Simulation summary

With r2SCAN meta-GGA, we obtain for Nb3Rh (Pm-3n) a volume of 17.1 Å³/atom. Measurements on Nb3Rh (Pm-3n) find a volume of 16.73 Å³/atom (diffraction). Calculations on trigonal Cs2Ce(PO4)2 (P-3m1) with r2SCAN meta-GGA yield an electrons per atom (filled shells, P 3p) of 1.0, a band centre from the valence band top (filled shells, P 3p) of -4.51 eV, an electrons per atom (filled shells, O 2p) of 4.9 and a band centre from the valence band top (filled shells, O 2p) of -2.21 eV.